First-principles data

At the r²SCAN+rVV10 level, orthorhombic ZnMn2SiS5 (Cmm2, no. 35) shows an atomic volume of 21.1 A^3/atom.

According to r²SCAN+D4, orthorhombic HfAsSe (Immm, no. 71) has an atomic volume of 20.0 A^3/atom.

According to r²SCAN+rVV10, orthorhombic IrV2O7 (Cmmm, no. 65) has an atomic volume of 20.6 A^3/atom.

According to r2SCAN, hexagonal CrIr (P-6m2, no. 187) has an atomic volume of 13.7 A^3/atom.

According to r2SCAN, orthorhombic Th2Se3 (Pmc21, no. 26) has an atomic volume of 27.5 A^3/atom.

According to r2SCAN, monoclinic La2MnIrN4 (C2/m, no. 12) has an atomic volume of 14.4 A^3/atom.

At the r2SCAN level, PdPtZn2 (P4/mmm) shows an atomic volume of 14.0 A^3/atom.

At the r2SCAN level, cubic ZrCoNi4 (F-43m, no. 216) shows an atomic volume of 12.4 A^3/atom.

According to r2SCAN, orthorhombic W2Ga3Si (Cmce, no. 64) (no spin) has an atomic volume of 17.0 A^3/atom.

According to r2SCAN, W3Ru3Cd (Cm) has an atomic volume of 15.5 A^3/atom.

At the r2SCAN level, monoclinic Na2AgNiF6 (P21/c, no. 14) shows an atomic volume of 12.6 A^3/atom.

According to r²SCAN+rVV10, monoclinic KTl2Fe3O6 (P21, no. 4) has an atomic volume of 17.1 A^3/atom.

According to r2SCAN, orthorhombic Lu2ZnO4 (Pmc21, no. 26) has an atomic volume of 13.4 A^3/atom.

According to r²SCAN+U, monoclinic LaNi2NO5 (C2/m, no. 12) has an atomic volume of 12.4 A^3/atom.

According to r²SCAN+rVV10, monoclinic Zn2AlPN4 (Pc, no. 7) has an atomic volume of 10.3 A^3/atom.

At the r2SCAN level, In5AlO4 (P-3m1) shows an atomic volume of 16.5 A^3/atom.

According to r2SCAN, monoclinic LiScMn3Si8B48 (Pm, no. 6) has an atomic volume of 9.2 A^3/atom.

According to r2SCAN, LiBC (F-43m) has an atomic volume of 6.3 A^3/atom.

At the r2SCAN level, LiTi2VN4 (R-3m) shows an atomic volume of 9.4 A^3/atom.

According to r2SCAN, tetragonal Mn2BeSi3 (P4/mmm, no. 123) has an atomic volume of 10.6 A^3/atom.

At the r2SCAN level, monoclinic ZrMo2O6 (P21/c, no. 14) shows an atomic volume of 11.5 A^3/atom.

According to r2SCAN, orthorhombic Y3Fe2Si4 (Amm2, no. 38) has an atomic volume of 18.4 A^3/atom.

According to r²SCAN+U, Cd2NiO3 (P-3m1) has an atomic volume of 11.7 A^3/atom.

At the r²SCAN+rVV10 level, tetragonal ordered Hg0.5Cd0.5S (P-4m2, no. 115) shows an atomic volume of 25.3 A^3/atom.

At the r²SCAN+rVV10 level, Nb2MoTe4 (P63/m) shows an atomic volume of 25.5 A^3/atom.

In the lab, BaSi2 (Pnma) shows a volume of 29.03 Å³/atom (diffraction). According to r2SCAN, orthorhombic BaSi2 has an atomic volume of 29.5 A^3/atom.

According to r2SCAN, BaGeO2 (P-1) has an atomic volume of 18.3 A^3/atom.

According to HSE06+D3, FeHfZrS5 (C2/m) has an atomic volume of 20.0 A^3/atom.

At the r2SCAN level, trigonal CrGe4 (P-3m1, no. 164) shows an atomic volume of 21.0 A^3/atom.

According to r²SCAN+rVV10, cubic Fr4SnTe4 (P-43m, no. 215) has an atomic volume of 51.0 A^3/atom.

At the r2SCAN level, rhombohedral Ti2FeNi3ZnSn (R3m, no. 160) shows an atomic volume of 13.3 A^3/atom.

According to r²SCAN+rVV10, trigonal Pt2GaAlTe5 (P-3m1, no. 164) (no spin) has an atomic volume of 25.4 A^3/atom.